{"formula": "Mn5VO8", "sg": "C2/m, No. 12", "xc": "r2SCAN+U", "largest site-resolved magnetic moment [Bohr magnetons]": 4.23, "saturation magnetic polarisation J_s [T]": 0.29, "E(lowest non-FM order) − E(FM) [meV per magnetic atom]": -34}
{"formula": "Na2Co12P7", "sg": "P-6, No. 174", "xc": "r2SCAN", "largest site-resolved magnetic moment [Bohr magnetons]": 1.24, "saturation magnetic polarisation J_s [T]": 0.26, "abs(P(E_F)) [%]": 35, "E(lowest non-FM order) − E(FM) [meV per magnetic atom]": 10}
{"formula": "Ca6MoO8", "sg": "Fm-3m, No. 225", "xc": "r2SCAN+U+rVV10", "largest site-resolved magnetic moment [Bohr magnetons]": 1.11, "saturation magnetic polarisation J_s [T]": 0.00, "E(lowest non-FM order) − E(FM) [meV per magnetic atom]": -3}
{"formula": "Bi12NiTa3O28", "sg": "P1, No. 1", "xc": "r2SCAN", "remark": "the magnetic order is undecided", "largest site-resolved magnetic moment [Bohr magnetons]": 0.25, "saturation magnetic polarisation J_s [T]": 0.02, "E(lowest non-FM order) − E(FM) [meV per magnetic atom]": 0.0}
{"formula": "LiCa3RuO6", "sg": "R-3c, No. 167", "xc": "r2SCAN", "largest site-resolved magnetic moment [Bohr magnetons]": 1.54, "saturation magnetic polarisation J_s [T]": 0.00, "E(lowest non-FM order) − E(FM) [meV per magnetic atom]": -38}
{"formula": "VSe5", "sg": "P-1, No. 2", "xc": "r2SCAN+rVV10", "largest site-resolved magnetic moment [Bohr magnetons]": 1.20, "saturation magnetic polarisation J_s [T]": 0.00, "E(lowest non-FM order) − E(FM) [meV per magnetic atom]": -97}
{"formula": "LaZnC", "sg": "C2/m, No. 12", "xc": "r2SCAN", "remark": "the magnetic order is undecided", "largest site-resolved magnetic moment [Bohr magnetons]": 0.03, "saturation magnetic polarisation J_s [T]": 0.04, "abs(P(E_F)) [%]": 9}
{"formula": "ZrMoO4", "sg": "I41/amd, No. 141", "xc": "r2SCAN+U+rVV10", "largest site-resolved magnetic moment [Bohr magnetons]": 1.30, "saturation magnetic polarisation J_s [T]": 0.37, "E(lowest non-FM order) − E(FM) [meV per magnetic atom]": 1}
{"formula": "Ta4MoS10", "sg": "Cmcm, No. 63", "xc": "r2SCAN+rVV10", "remark": "the magnetic order is undecided", "largest site-resolved magnetic moment [Bohr magnetons]": 0.33, "saturation magnetic polarisation J_s [T]": 0.08, "abs(P(E_F)) [%]": 46, "E(lowest non-FM order) − E(FM) [meV per magnetic atom]": 0.0}
{"formula": "Sr7Cu8MgO16", "sg": "I-4m2, No. 119", "xc": "r2SCAN+U", "largest site-resolved magnetic moment [Bohr magnetons]": 0.54, "saturation magnetic polarisation J_s [T]": 0.00}
{"formula": "SnV2O6", "sg": "P42/mnm, No. 136", "xc": "r2SCAN+rVV10", "largest site-resolved magnetic moment [Bohr magnetons]": 0.82, "saturation magnetic polarisation J_s [T]": 0.25, "E(lowest non-FM order) − E(FM) [meV per magnetic atom]": 6}
{"formula": "Co(SCN)2", "sg": "C2/m, No. 12", "xc": "r2SCAN+rVV10", "remark": "the magnetic order is undecided", "largest site-resolved magnetic moment [Bohr magnetons]": 0.83, "saturation magnetic polarisation J_s [T]": 0.00, "E(lowest non-FM order) − E(FM) [meV per magnetic atom]": 0.0, "experimental value": "ordered moment 3.018 μB (for Co, 1.5 K, powder neutron diffraction)"}
{"formula": "Ca3InO", "sg": "Pm-3m, No. 221", "xc": "r2SCAN", "largest site-resolved magnetic moment [Bohr magnetons]": 0.11, "saturation magnetic polarisation J_s [T]": 0.03, "abs(P(E_F)) [%]": 10, "E(lowest non-FM order) − E(FM) [meV per magnetic atom]": 8}
{"formula": "MnAuO2", "sg": "C2/m", "xc": "r2SCANh", "largest site-resolved magnetic moment [Bohr magnetons]": 3.33, "saturation magnetic polarisation J_s [T]": 0.00, "E(lowest non-FM order) − E(FM) [meV per magnetic atom]": -35.5}
{"formula": "La3AlSn3", "sg": "C2/m, No. 12", "xc": "r2SCAN+rVV10", "remark": "the magnetic order is undecided", "largest site-resolved magnetic moment [Bohr magnetons]": 0.12, "saturation magnetic polarisation J_s [T]": 0.03, "abs(P(E_F)) [%]": 3}
{"formula": "Si15AsF64", "sg": "P-43m", "xc": "rev-vdW-DF2", "remark": "the magnetic order is undecided", "largest site-resolved magnetic moment [Bohr magnetons]": 0.16, "saturation magnetic polarisation J_s [T]": 0.01}
{"formula": "Ti4CoN2", "sg": "Cmcm, No. 63", "xc": "r2SCAN", "largest site-resolved magnetic moment [Bohr magnetons]": 0.73, "saturation magnetic polarisation J_s [T]": 0.00, "abs(P(E_F)) [%]": 0.00, "E(lowest non-FM order) − E(FM) [meV per magnetic atom]": -5}
{"formula": "Bi4Al7CrO18", "sg": "P2, No. 3", "xc": "r2SCAN", "remark": "the magnetic order is undecided", "largest site-resolved magnetic moment [Bohr magnetons]": 2.38, "saturation magnetic polarisation J_s [T]": 0.10}
{"formula": "Nb7Si8PO32", "sg": "Fmm2, No. 42", "xc": "r2SCAN", "remark": "the magnetic order is undecided", "largest site-resolved magnetic moment [Bohr magnetons]": 0.54, "saturation magnetic polarisation J_s [T]": 0.05, "E(lowest non-FM order) − E(FM) [meV per magnetic atom]": -2}
{"formula": "OsMo7Se16", "sg": "P1, No. 1", "xc": "r2SCAN+rVV10", "largest site-resolved magnetic moment [Bohr magnetons]": 0.51, "saturation magnetic polarisation J_s [T]": 0.00, "E(lowest non-FM order) − E(FM) [meV per magnetic atom]": -5}
{"formula": "Ag3Sn3Se8", "sg": "R-3m, No. 166", "xc": "r2SCAN+rVV10", "remark": "the magnetic order is undecided", "largest site-resolved magnetic moment [Bohr magnetons]": 0.13, "saturation magnetic polarisation J_s [T]": 0.02, "abs(P(E_F)) [%]": 29}
{"formula": "Mn3WO6", "sg": "R-3, No. 148", "xc": "r2SCAN+U+rVV10", "remark": "the magnetic order is undecided", "largest site-resolved magnetic moment [Bohr magnetons]": 4.13, "saturation magnetic polarisation J_s [T]": 0.00, "E(lowest non-FM order) − E(FM) [meV per magnetic atom]": -15, "experimental value": "Mn3WO6 (Ni3TeO6-type, R3): ordered moment 4.2 μB (for Mn, 5 K, neutron powder diffraction)"}
{"formula": "GdPtIn2", "sg": "Cmcm", "xc": "r2SCAN", "remark": "the magnetic order is undecided", "largest site-resolved magnetic moment [Bohr magnetons]": 7.12, "saturation magnetic polarisation J_s [T]": 0.95, "abs(P(E_F)) [%]": 34, "E(lowest non-FM order) − E(FM) [meV per magnetic atom]": 2}
{"formula": "Al16Ti7RuO40", "sg": "Fmm2, No. 42", "xc": "r2SCAN", "remark": "the magnetic order is undecided", "largest site-resolved magnetic moment [Bohr magnetons]": 1.10, "saturation magnetic polarisation J_s [T]": 0.04, "E(lowest non-FM order) − E(FM) [meV per magnetic atom]": 0.0}